When CrN in I4/mmm is calculated with HSE03, the maximum local spin moment is 2.692 μB. When CrN (phase not stated) is measured, the ordered moment is 2.4 μB (for Cr, 77 K).

We ran DFT (PBEsol) on VAuZn2 in P4/mmm (at the lattice parameters of MnAuZn2) and found that its avg. NN distance rNN is 2.663 Å and its average of the 12 shortest interatomic distances from the V site is 2.687 Å.

We ran DFT (PBEsol) on ordered Mo0.5W0.5Co2 in P-6m2 (remark: doubtful: the average over energy may be far from the value at the Fermi level itself, and can even change the other way) and found that its electronic density of states near the Fermi level (within about 0.4 eV) is 1.486 states/eV per atom.

When Zr4CN3 in Cmmm (-2% uniaxial strain along [001]) is calculated with DFT (PBE), the mean atomic volume is 12.3 A^3/atom.

We ran TASK on NaMnAs in P4/nmm and found that its CBM effective mass is 1.61 m₀.

When ordered In0.5Ga0.5P0.5As0.5 in R3m (under biaxial strain of +2.4% in the (0001) plane) is calculated with DFT-LDA (remark: without LO-TO splitting), the top zone-centre optical mode is 315 cm-1.

When SrTiO3 in P63/mmc (under biaxial strain of +3.6% in the (0001) plane) is calculated with DFT (PBEsol), the CBM effective mass is 0.63 m₀. In the lab, SrTiO3 (Pm-3m) shows an electron mass of 1.8 mₑ (roughly, a density-of-states mass, at light doping, below 9 K, from the electronic specific heat, on Nb-doped single crystals).

When HfV2WN2 in P4mm is calculated with PET-OMat-S (machine-learned potential), the mean atomic volume is 11.9 A^3/atom.

When hexagonal HfB2 is calculated with WC, the electronic density of states near the Fermi level (within about 0.2 eV) is 0.099 states/eV per atom.

When CuAuO2 in R-3m (P = 4 GPa) is calculated with DFT (PBE), the net magnetization is 0.28 μB per atom.

When La2Ti2O7 in Cmc21 (under biaxial strain of +1% in the (001) plane) is calculated with r2SCAN meta-GGA, the CBM effective mass is 1.47 m₀.

When GeZnTe2 in I4/mcm (at the lattice parameters of SnZnTe2) is calculated with DFT (PBE), the electronic density of states near the Fermi level (within about 0.2 eV) is 0.494 states/eV per atom.